DFT (PBE) run on Ir1 La5 Pb3 in No. 193 finished: total magnetic moment per atom = 0.0 μ_B/atom
DFT (PBE) run on BaCuSn2 in Cmcm finished: formation energy = -0.5 eV per atom
DFT (r2SCAN) run on Cr3 V1 in No. 225 finished: crystal density = 6.70 g/cm^3, ΔE vs. competing phases = 37 meV per atom, cohesive energy of the solid = 3.75 eV per atom, D(EF) = 0.61 per eV per atom
r²SCAN+rVV10 run on As2 Ba1 Th1 in No. 194 finished: theoretical minimum direct band gap = 0.76 eV
DFT (r2SCAN) run on F6 K1 V2 in No. 123 finished: crystal density = 3.32 g/cm^3, ΔE vs. competing phases = -5 meV per atom, cohesive energy of the solid = 4.92 eV per atom, D(EF) = 0.56 per eV per atom
DFT (r2SCAN) run on CsTl4BrCl4 in P-3m1 finished: crystal density = 5.45 g/cm^3, cohesive energy of the solid = 2.88 eV per atom
r²SCAN+rVV10 run on Cl2 I1 Sb1 in No. 11 finished: formation energy = -0.8 eV per atom
DFT (r2SCAN) run on ScNi2Al3 in P4/mmm finished: formation energy = -0.6 eV per atom
DFT (r2SCAN) run on KMn2Zn2As3 in Pmma finished: theoretical E_gap = 0.9 eV
DFT (r2SCAN) run on MnCo2B2 in Cmmm, no spin finished: theoretical E_gap = 0.0 eV
r²SCAN+rVV10 run on Cr1 K2 Mn2 S4 in No. 72 finished: ferromagnetic stabilization energy relative to the lowest competing magnetic order = -355 meV per magnetic atom
DFT (r2SCAN) run on Ca4 Ni1 O5 in No. 166 finished: crystal density = 3.94 g/cm^3, ΔE vs. competing phases = 40 meV per atom, cohesive energy of the solid = 5.49 eV per atom
DFT (PBE) run on Be2 H5 O7 P3 in No. 8 finished: crystal density = 1.05 g/cm^3, ΔE vs. competing phases = 60 meV per atom, cohesive energy of the solid = 4.53 eV per atom
r²SCAN+U run on Cs1 Mo2 O11 P2 in No. 14 finished: volume = 16 Å^3/atom; vs expt.: volume 15.27 Å³/atom (diffraction)
r²SCAN+rVV10 run on TiO (titanium monoxide) in No. 225 finished: crystal density = 5.42 g/cm^3, cohesive energy of the solid = 6.46 eV per atom, D(EF) = 0.507 per eV per atom; vs expt.: density 4.93 g/cm³ (cubic), cohesive energy 6.42 eV per atom (cubic, atomization enthalpy at 298 K, thermochemical cycle)
DFT (PBE) run on Li5AlSi2 in P-4m2 finished: formation energy = -0.3 eV per atom